Simulation summary

- foordite SnNb₂O₆, ε_[100] = -2.4%, uniaxial: DFT (r2SCAN) cell volume per atom 12.9 Å^3/atom; vs experiment: unstrained SnNb2O6 (C2/c): volume 12.87 Å³/atom (diffraction)
- Li₄Pb₂S₅O (Cm): hybrid DFT (HSE06) cell volume per atom 20.7 Å^3/atom
- ordered Cd₀.₇₅Hg₀.₂₅Te (R3m): PET-OMAD-S (machine-learned potential) cell volume per atom 34.4 Å^3/atom
- ZrVF6 (I4/mmm): DFT (PBEsol) cell volume per atom 16.5 Å^3/atom; vs experiment: ZrVF6 (Fm-3m): volume 16.74 Å³/atom (diffraction)
- ZrPd5Ga (P4/mmm), -1% uniaxial strain along [001]: DFT (PBEsol) cell volume per atom 15.7 Å^3/atom
- Cu₂GeS₃ (Cm), Imm2 ordered phase: PET-MAD-S 1.6 (machine-learned potential) cell volume per atom 18.3 Å^3/atom
- NbMo₂Te₆ (C2/m): r2SCAN+rVV10 cell volume per atom 26.5 Å^3/atom
- Nb₆MoPd (Pmmm): DFT (r2SCAN) cell volume per atom 17.3 Å^3/atom
- CdSb₂S₄ (R3̄m): PET-MAD-S 1.6+D3(BJ) (machine-learned potential) cell volume per atom 22.8 Å^3/atom
- W2VSnS8 (Imm2), -2.25% biaxial strain in the (010) plane: rVV10 cell volume per atom 19.0 Å^3/atom
- C₃₀H₁₆N₉ (P1̄), at a pressure of 1 GPa: rVV10 (remark: doubtful) cell volume per atom 10.4 Å^3/atom; vs experiment: C30H16N9 (P-1) at ambient pressure: volume 11.43 Å³/atom (100 K, diffraction)
- ZnAg₂C₂O₆ (P3̄): rev-vdW-DF2 cell volume per atom 12.2 Å^3/atom
- YAuSnS₃ (Cmcm), under biaxial strain of +0.75% in the (001) plane: PET-MAD-S 1.6+D3(BJ) (machine-learned potential) cell volume per atom 24.1 Å^3/atom
- C8H8N4O2 (P21/c), at 0.5 GPa: r2SCAN+D3(BJ) cell volume per atom 8.4 Å^3/atom; vs experiment: C8H8N4O2 (P21/c) at ambient pressure: volume 8.95 Å³/atom (100 K, diffraction)
- W₃Si₅C₈ (P3m1): DFT (PBEsol) cell volume per atom 11.3 Å^3/atom
- ordered Sn₀.₅Ge₀.₅ (Pmma): GFN1-xTB (tight binding) cell volume per atom 28.3 Å^3/atom
- CsOsBr₆ (R3̄m), at a pressure of 1 GPa: vdW-DF2 cell volume per atom 36.3 Å^3/atom
- CoRh₄Ni₂Cu (P4mm): PET-OMat-S (machine-learned potential) cell volume per atom 12.7 Å^3/atom
- MgSc₂Ge₂ (P4/mbm): PET-MAD-S 1.6 (machine-learned potential) cell volume per atom 19.3 Å^3/atom
- Fe₅AlSi₄ (P4/mmm): DFT (PBEsol) cell volume per atom 10.4 Å^3/atom
- Mg3Hg4Se2Te5 (R3m), +0.8% uniaxial strain along [0001]: DFT (PBEsol) cell volume per atom 32.1 Å^3/atom
- C2ClNO (P-1): HSE06+D3 cell volume per atom 18.7 Å^3/atom
- skippenite (Bi₂Se₂Te) (R3̄m): r2SCAN+D3(BJ) cell volume per atom 30.8 Å^3/atom; vs experiment: volume 29.43 Å³/atom (diffraction)
- InMnGe (P4/nmm): PET-OMat-S (machine-learned potential) cell volume per atom 17.8 Å^3/atom
- Tm₃PbB (Pm3̄m): DFT (PBEsol) cell volume per atom 24.2 Å^3/atom
- VMnIr2 (P4/mmm): DFT (PBEsol) (remark: doubtful) cell volume per atom 13.0 Å^3/atom
- Hf₂SnS₄Se₂ (P3m1): r2SCAN+D3(BJ) cell volume per atom 23.5 Å^3/atom
- YAl₂BN₄ (P2/m): hybrid DFT (HSE06) cell volume per atom 9.6 Å^3/atom
- InTaO₄ (Cmcm), under biaxial strain of -1.6% in the (001) plane: PET-OMAD-S (machine-learned potential) cell volume per atom 14.5 Å^3/atom; vs experiment: unstrained InTaO4 (P2/c): volume 11.98 Å³/atom (diffraction)
- Cs₂RbTl₃I₆ (C2/m), under biaxial strain of -1.2% in the (001) plane: hybrid DFT (HSE06) cell volume per atom 50.2 Å^3/atom
- MgInSnP (P4mm): DFT (PBEsol) cell volume per atom 24.8 Å^3/atom
- LaCoC₂ (P4₁): PET-OMat-S (machine-learned potential) cell volume per atom 13.6 Å^3/atom